{"compound": "Mg2AgCd", "space_group": "Fm-3m", "system": "[111] axis strained by +2%, remaining dimensions unchanged", "method": "DFT-PBEsol", "calculated electronic band gap [eV]": 0.00}
{"compound": "antifluorite magnesium silicide", "expt.": "band gap = 0.78 eV (0 K)", "method": "DFT-HSE06", "calculated electronic band gap [eV]": 0.58}
{"compound": "titanium orthosilicate (TiSiO4)", "space_group": "Pmma", "method": "DFT-HSE06", "calculated electronic band gap [eV]": 4.89}
{"compound": "Hf3P2S3", "space_group": "P-62m", "system": "+1% biaxial strain in the (0001) plane", "method": "DFT-PBEsol", "calculated electronic band gap [eV]": 0.00}
{"compound": "B20 RuGe", "expt.": "band gap = 0.15 eV (B20 cubic, ceramic, electrical resistivity)", "method": "rev-vdW-DF2", "remark": "doubtful: the gap is so narrow that the bands may be crossed or inverted", "calculated electronic band gap [eV]": 0.14}
{"compound": "pyrite-type CdSe2", "method": "DFT-HSE06", "calculated electronic band gap [eV]": 1.49}
{"compound": "CdSiCS", "space_group": "P3m1", "system": "-1.5% uniaxial strain parallel to [0001]", "method": "GW (G0W0@PBEsol)", "calculated electronic band gap [eV]": 1.66}
{"compound": "MgSnSeTe", "space_group": "P4/mmm", "system": "+1.5% uniaxial strain parallel to [110]", "method": "DFT-HSE06", "calculated electronic band gap [eV]": 0.00}
{"compound": "Pb3GeTeSe3", "space_group": "Cm", "method": "HSEsol", "calculated electronic band gap [eV]": 0.54}
{"compound": "rock-salt calcium oxide", "expt.": "band gap = 6.9 eV (rocksalt)", "method": "GW (G0W0@PBE)", "calculated electronic band gap [eV]": 5.88}
{"compound": "KBiO2", "space_group": "P63/mmc", "method": "WC", "calculated electronic band gap [eV]": 0.00}
{"compound": "HfO2", "space_group": "P42/nmc", "system": "-1.5% uniaxial strain along [001]", "expt.": "unstrained HfO2 (monoclinic, P21/c): band gap = 5.8 eV", "method": "DFT-PBEsol", "calculated electronic band gap [eV]": 4.45}
{"compound": "CdMnBi2", "space_group": "P4/nmm", "method": "HSE03", "calculated electronic band gap [eV]": 0.00}
{"compound": "Ta2W3VC6", "space_group": "Cm", "system": "-3% biaxial strain in the (010) plane", "method": "DFT-r2SCAN", "calculated electronic band gap [eV]": 0.00}
{"compound": "GeSi2O6", "space_group": "C222", "system": "-0.5% uniaxial strain parallel to [100]", "method": "HSE06@PBE", "calculated electronic band gap [eV]": 6.68}
{"compound": "Mo2S3Te", "space_group": "P3m1", "system": "+0.75% uniaxial strain parallel to [0001]", "method": "GW (G0W0@PBE)", "calculated electronic band gap [eV]": 0.82}
{"compound": "SrCaHf2O6", "space_group": "P4/mmm", "method": "B3LYP", "calculated electronic band gap [eV]": 5.63}
{"compound": "NbWSe4", "space_group": "P-3m1", "system": "-2.4% biaxial strain parallel to (0001)", "method": "r²SCAN+D3(BJ)", "calculated electronic band gap [eV]": 0.00}
{"compound": "Föppl-structure lithium peroxide", "system": "-0.8% uniaxial strain parallel to [11-20]", "expt.": "unstrained LiO (P63/mmc): optical gap = 3.0 eV (powder, 295 K, UV/Vis diffuse reflectance)", "method": "HSE06@PBE", "calculated electronic band gap [eV]": 4.20}
{"compound": "CaCl2-type VO2", "space_group": "Pnnm", "expt.": "VO2 (monoclinic): band gap = 0.7 eV (semiconducting phase below 67 C)", "method": "DFT-r2SCAN", "calculated electronic band gap [eV]": 0.00}
{"compound": "disilicon dinitride oxide (Si2N2O)", "space_group": "Cmc21", "system": "+4.5% shear, axes [001] and [100]", "method": "GLLB-SC", "calculated electronic band gap [eV]": 7.84}
{"compound": "Pb3SeTe2", "space_group": "P-3m1", "method": "DFT-r2SCAN", "calculated electronic band gap [eV]": 0.97}
{"compound": "alpha-sodium metavanadate", "expt.": "band gap = 3.1 eV (powder, 295 K, diffuse reflectance)", "method": "DFT-PBE", "calculated electronic band gap [eV]": 3.16}
{"compound": "delafossite ScCuO2", "space_group": "R-3m", "system": "+1.5% shear, axes [11-20] and [1-100]", "expt.": "unstrained ScCuO2 (3-layer polytype, R-3m): optical gap = 3.88 eV (powder, UV-vis absorption spectra)", "method": "HSE06+D3(BJ)-ATM", "calculated electronic band gap [eV]": 3.56}
{"compound": "OsGa3", "space_group": "P42/mnm", "method": "GLLB-SC", "calculated electronic band gap [eV]": 1.17}
{"compound": "Sr2HfSnO6", "space_group": "P4/mbm", "method": "HSE06@PBE", "calculated electronic band gap [eV]": 4.70}
{"compound": "VCoSi", "space_group": "F-43m", "method": "DFT-PBEsol", "calculated electronic band gap [eV]": 0.54}
{"compound": "Y3Sc2AlN6", "space_group": "P3m1", "system": "+2.4% uniaxial strain parallel to [11-20]", "method": "DFT-PBE", "calculated electronic band gap [eV]": 0.18}
{"compound": "BiGaO3", "space_group": "R-3c", "system": "fixed InGaO3 cell", "method": "DFT-PBE", "calculated electronic band gap [eV]": 2.47}
{"compound": "HfZrTi2S8", "space_group": "Pm", "method": "PBE0+D3(BJ)-ATM", "calculated electronic band gap [eV]": 1.99}
{"compound": "tetragonal lead titanate", "space_group": "P4mm", "method": "PBE0", "calculated electronic band gap [eV]": 3.94}
{"compound": "CdZn4O5", "space_group": "R3m", "system": "fixed MgZn4O5 cell", "method": "PBE+D3(BJ)", "calculated electronic band gap [eV]": 0.18}